Task: estimate the r²SCAN+rVV10 result for Mg4Te3S (space group Pmm2).
Answer: volume 30.3 Å³ per atom

Task: estimate the r2SCAN result for Cs20ReAs3S16F8 (space group Amm2).
Answer: volume 36.5 Å³ per atom

Q: What does r2SCAN give for hexagonal Laves phase MgIr2?
A: The volume is 16.2 Å³ per atom.
In the lab, MgIr2 (P63/mmc) shows a volume of 16.17 Å³/atom (diffraction).

Task: estimate the r²SCAN+rVV10 result for Rb2AgBiSe4 (space group Fddd).
Answer: volume 31.1 Å³ per atom

Task: estimate the r2SCAN result for NaIn7As6Te2 (space group P-4m2).
Answer: volume 30.7 Å³ per atom

Q: What does r²SCAN+rVV10 give for Y4TeS5 (space group C2)?
A: The volume is 26.7 Å³ per atom.

Q: What does r2SCAN give for K2Mg2Te3 (space group Cmme)?
A: The volume is 37.6 Å³ per atom.

Q: What does r2SCAN give for AlPO4-31 (space group R-3)?
A: The volume is 17.6 Å³ per atom.
Experiment gives AlPO4 (P3121) a volume of 12.86 Å³/atom (diffraction).

Q: What does r2SCAN give for Zr2Ge2PS (space group P4/nmm)?
A: The volume is 17.9 Å³ per atom.

Task: estimate the r²SCAN+rVV10 result for ordered Hg0.25Zn3.75Ga0.5Al0.5S4Cl3 (space group P2).
Answer: volume 21.7 Å³ per atom

Task: estimate the r2SCAN result for ordered TiGa0.5Al0.5 (space group P4/mmm).
Answer: volume 15.8 Å³ per atom

Q: What does r²SCAN+U give for LiNi16IrO18 (space group P312)?
A: The volume is 9.2 Å³ per atom.

Task: estimate the r2SCAN result for Ba20OTe19 (space group P-1).
Answer: volume 43.8 Å³ per atom

Q: What does r2SCAN give for Si4O5(PO4)2 (space group P1)?
A: The volume is 14.4 Å³ per atom.

Q: What does r²SCAN+rVV10 give for barium oxide (space group P63/mmc)?
A: The volume is 20.6 Å³ per atom.

Task: estimate the PBEsol result for Ta3RuSn2C (space group Fd-3m).
Answer: volume 15.7 Å³ per atom

Task: estimate the r2SCAN result for MgFe2Ir4Al (space group P4/mmm).
Answer: volume 13.7 Å³ per atom

Q: What does PBE0 give for CrTaO4 (space group I41md)?
A: The volume is 10.8 Å³ per atom.

Task: estimate the HSE06+D3 result for Cu2BeSnTe4 (space group I-4).
Answer: volume 25.7 Å³ per atom

Task: estimate the r²SCAN+rVV10 result for Na3C7H2 (space group P321).
Answer: volume 10.6 Å³ per atom

Task: estimate the r2SCAN result for Zr4Al3Pb2C5 (space group R3m).
Answer: volume 15.6 Å³ per atom

Q: What does r2SCAN give for Cs2Rb2BaSrTh2O8 (space group Pma2)?
A: The volume is 20.8 Å³ per atom.

Q: What does r2SCAN give for Ni5Zn6Ga2 (space group I-43m)?
A: The volume is 12.3 Å³ per atom.

Task: estimate the r2SCAN result for ZnGaPS (space group Pmn21).
Answer: volume 19.9 Å³ per atom